PBEsol gives trigonal MgZn5S6 (P31m, #157) a highest Γ-point phonon frequency of the simulation cell of 360.3 cm^-1 and an alloy formation enthalpy from the P63mc parent compounds ZnS and MgS of 5.884 meV atom⁻¹.

vdW-DF-C09 predicts that a sheet of BiAs2Sb3Se4Te5 (remark: doubtful: it includes the strain energy of another functional's geometry) has an alloy formation energy referenced to the corresponding Bi3Sb3Se4Te5 and As3Sb3Se4Te5 sheets of 5.003 meV atom⁻¹.

PBEsol predicts that the (11-20) trigonal ordered Cd0.5Zn0.5S surface (P3m1, #156) (7.9 Å film) has an ionization potential (IP) of 6.13 eV.

MACE-MPA-0+D3(BJ) (machine-learned potential) gives orthorhombic ordered Cd0.25Zn0.75O (Amm2, #38) a K_0 of 108 GPa.

r2SCAN gives a (10-10) film of PdTe2 (palladium ditelluride) (about 10 Å thick, with Se for the outermost Te) a density of states within about 0.2 eV of the Fermi energy of 0.335 states/eV per atom.

When ZrO2 (P21/c) is measured, a = 5.147, b = 5.205, c = 5.319 Å (powder XRD, on the paper's own axes). PBE gives baddeleyite (zirconium oxide) (remark: doubtful) a mean nearest-neighbour distance of 2.095 Å, an a of 5.192 Å, a lattice constant b of 5.245 Å and a c-axis length of 5.380 Å.

LDA predicts that rhombohedral HfTiC (R3m, #160) (remark: doubtful: it includes the strain energy of another functional's geometry) has a formation enthalpy of -0.72 eV per atom.

MACE-MPA-0 (machine-learned potential) predicts that orthorhombic FeCoNi (Imm2, #44) has an average volume per atom of 11.3 A^3/atom.

PBEsol predicts that S substituting for Cl in Cs2TiCl6 (Fm-3m) (1 in 24) has an a of 10.18 Å, a mean distance between the dopant and the closest atom of 2.293 Å and a lattice volume change on a per-atom basis of 0.141 %.

LDA gives a sheet of hexagonal GeSb2Te4 (R-3m) (1 layer) a calculated E_g (direct) of 0.773 eV.

r2SCAN+SOC predicts that a neutral S vacancy (VS) (next to 6 Lu) in cubic Lu3ScS4 (Pm-3m, #221) (32-atom cell, from the pure elements) (remark: doubtful: it includes the strain energy of another functional's geometry) has a formation energy E_f of 4.15 eV.

PW91 predicts that Sn5S2Se3 (R-3m) has a calculated E_gap of 0.00 eV.